compound, space group, case, method, mean atomic volume [Å³ per atom], experiment
ordered Si0.5Ge0.125Sn0.375, #8, -4.5% biaxial strain in the (001) plane, DFT-r2SCAN, 24, -
PdNiGe2, #11, +1% biaxial strain in the (001) plane, PET-OMAD-S (machine-learned potential), 15, -
Sn2Ge5Si, I-42m, -1% biaxial strain in the (001) plane, PET-OMAD-S (machine-learned potential), 25, -
TiSeTe, #187, -, rev-vdW-DF2, 24, -
Ba2TiSnO6, #25, +1.6% uniaxial strain along [001], PET-OMAD-S (machine-learned potential), 14, -
BiSn, #225, -, vdW-DF-C09, 31, -
monoclinic zirconium(IV) molybdate, #15, +2% uniaxial strain along [100], DFT-PBE, 14, unstrained ZrMo2O8 (C2/c): volume = 13.00 Å³/atom (diffraction)
KC, #216, -, DFT (LDA), 30, KC (C2/m): volume = 32.07 Å³/atom (diffraction)